Crystal & Space group & System & Method & Remark & Result & experiment \\
\hline
RuPd2NiSi2 & P3m1, No. 156 & - & PET-OMat-S (machine-learned potential) & without LO-TO splitting & maximum zone-center phonon frequency (no LO-TO splitting) 356 1/cm & - \\
NiCo2S4 & Fd-3m & - & MACE-MPA-0 (machine-learned potential) & - & heat of formation -0.5 eV per atom & - \\
ScBN2 & P4/mmm & - & DFT-PBEsol & - & lowest zone-center optical phonon frequency (negative if imaginary) -741.2 1/cm & - \\
ordered BaZr0.5Ti0.5O3 & P4/mmm, No. 123 & +1.2% shear deformation between [100] and [001] & optB88-vdW & - & harmonic average of the effective mass of holes over crystal directions 1.310 m_e & - \\
Mn2Co3Pt & Cmmm, No. 65 & - & DFT-PBEsol & - & calculated E_gap 0.0 eV & - \\
NbTi5O12 & C2/m, No. 12 & under biaxial strain of -0.8% in the (001) plane & DFT-PBEsol & - & strain-induced change in total energy 1.868 meV/atom; mean in-plane stress σ∥ (positive = tensile) -3.314 GPa & - \\
ordered TaAs0.5P0.5 & Imm2, No. 44 & -3% equibiaxial strain in (001), other strain components zero & DFT-PBEsol & - & electronic DOS in a window of about ±0.2 eV centered on the Fermi energy 0.129 states/eV per atom; strain-induced change in total energy 51.10 meV/atom; mean in-plane stress σ∥ (positive = tensile) -17.84 GPa & - \\
sodium iron arsenide & P4/nmm, No. 129 & under uniaxial strain of +2% in the [001] direction, other dimensions fixed & DFT-PBE & doubtful & mean nearest-neighbor separation 2.563 Å; minimum first-shell coordination distance d_min of Na 3.000 Å; maximum distance from Na to its first-shell neighbors 3.331 Å & - \\
MgZnO2 & P3m1 & +1% biaxial strain in the (0001) plane & HSE06@PBE & - & calculated Eg (direct) 3.446 eV & MgZnO2 (alloy, P63mc): band gap = 4.5 eV (film) \\
ordered In0.125Ga0.5Al0.375N & Cm, No. 8 & under uniaxial strain of +3% in the [001] direction, other dimensions fixed & DFT-r2SCAN & - & effective mass of electrons 0.20 m_e & - \\
ordered Nb0.5Ta0.5VO4 & Pm, No. 6 & under biaxial strain of +1% in the (001) plane & DFT-PBE & - & mean atomic volume 11 Å³/atom & - \\
SnSi2Ge3 & Cc & +1.5% biaxial strain in the (001) plane & PET-MAD-S 1.6 (machine-learned potential) & - & strain-induced change in total energy 4.961 meV/atom; mean in-plane stress σ∥ (positive = tensile) 2.164 GPa & - \\
Sc2GaN3 & P6_3/mmc, No. 194 & - & DFT-PBEsol & - & mean atomic volume 12 Å³/atom & - \\
WMoS4 & P-6m2 & +2.4% biaxial strain in the (0001) plane & MACE-MPA-0+D3(BJ) (machine-learned potential) & - & strain-induced change in total energy 20.22 meV/atom; mean in-plane stress σ∥ (positive = tensile) 7.162 GPa & - \\
Sb2SeTe2 & - & sheet, -1% uniaxial strain along a shortest lattice vector & MACE-MPA-0 (machine-learned potential) & without LO-TO splitting & maximum zone-center phonon frequency (no LO-TO splitting) 189 1/cm & - \\
Sn2SbI & P3m1, No. 156 & - & DFT-PBE & - & mean atomic volume 41 Å³/atom & - \\